crystal	space group	system	expt.	theory	result
Bi5GaIn5P	Pmm2, No. 25	-	-	PBE+D3(BJ)	heat of formation 0.04 eV/atom
AsGa3N2	P3m1, No. 156	under biaxial strain of +0.5% in the (0001) plane	-	r2SCAN	lattice parameter along the a axis 3.456 angstrom; cell parameter along the c axis 8.632 angstrom; volumetric mass density 5.804 g/cm^3; avg. NN distance rNN 2.031 angstrom; min. N–1NN distance 1.946 angstrom; maximum distance from N to its first-shell neighbors 2.073 angstrom
HfN3WZr	P3m1, No. 156	-	-	MACE-MPA-0 (machine-learned potential)	lowest Γ-point phonon frequency excluding acoustic modes (imaginary reported as negative) 57.42 cm^-1
Cr3Fe3Ge2	P-6m2, No. 187	-	-	MACE-MPA-0 (machine-learned potential)	volume 11.8 Å3/atom
Cr2Se4Zn	Fd-3m, No. 227	-	ordered moment 3 μB (for Cr, 4.2 K)	PBEsol	maximum site-projected spin moment 3.181 μB
diamond cubic silicon	Fd-3m, No. 227	-	volume 20.02 Å³/atom (298 K, diffraction)	Tersoff (force field)	volume 20.0 Å3/atom
BrI2Tl3	P-6m2, No. 187	-	-	MS2	calculated smallest valence-to-conduction band gap at the same k-point 2.012 eV
CHfNTa	R3m, No. 160	-	-	PET-OMAD-S (machine-learned potential)	heat of formation -1.27 eV/atom
orthorhombic SrSnO3	Pnma	-	optical gap 3.88 eV (298 K, direct allowed transition, undoped, UV-visible absorption)	PBE0	calculated Eg 3.85 eV
AsBiCaMn	I4/mmm, No. 139	-	-	HSE03	magnetic moment per atom 0.00 μB per atom
copper gallium oxide	P-6m2, No. 187	-	-	r2SCAN	magnetic moment per atom 0.00 μB per atom
BaO2SSn	P4/mmm, No. 123	-	-	PBEsol	lattice parameter along the a axis 4.233 angstrom; cell parameter along the c axis 4.974 angstrom; volumetric mass density 5.965 g/cm^3; avg. NN distance rNN 2.366 angstrom
wurtzite indium nitride	P6_3mc, No. 186	+1.6% equibiaxial strain in (0001), other strain components zero	-	LDA	avg. NN distance rNN 2.158 angstrom; min. N–1NN distance 2.158 angstrom; maximum distance from N to its first-shell neighbors 2.160 angstrom
Hf3O8Sn	Immm, No. 71	-	-	PBEsol	volume 12.4 Å3/atom
iron thiogallate	-	sheet, biaxial in-plane strain ε = +2.25%	-	PBEsol	DOS near EF (about ±0.2 eV) 0.570 states/eV per atom; electron spin polarization in an energy window around EF -59.27 %; maximum site-projected spin moment 3.253 μB; mean in-plane stress (σxx + σyy)/2 (negative in compression) 3.194 N/m
L12 FePd3	-	-	bulk modulus 183 GPa (atomically ordered cubic (Cu3Au type), high-pressure powder neutron diffraction)	r2SCAN	compression modulus 187 GPa
vacancy-ordered double perovskite cesium hexachloroplatinate	Fm-3m, No. 225	-	volume 29.41 Å³/atom (diffraction)	CHGNet 0.3.0 (machine-learned potential)	volume 31.7 Å3/atom
MgO2Pb	P4mm, No. 99	-	-	rev-vdW-DF2	conduction-band effective mass 0.58 mₑ
RuMo7	P2/m	-	-	PET-OMat-S (machine-learned potential)	volume 15.6 Å3/atom
AlIn3Sb4	P-43m, No. 215	-	-	PBE	volume 34.8 Å3/atom
BiBr6V	-	sheet	-	PBEsol	ionisation energy 5.52 eV
CuNi	R-3m, No. 166	at the lattice parameters of PtCu	-	vdW-DF-cx	calculated Eg 0.00 eV
α-NaS	P-62m	-3% uniaxial strain along [1-100]	-	r2SCAN	calculated smallest valence-to-conduction band gap at the same k-point 1.924 eV
MgZnSe2	P3m1	-	-	PBE	hole conductivity effective mass (directional harmonic mean) 0.365 mₑ; shear modulus (VRH average) 19.63 GPa; aggregate Young's modulus Y (VRH) 52.05 GPa; stiffness matrix element C11 77.51 GPa; stiffness matrix element C12 38.30 GPa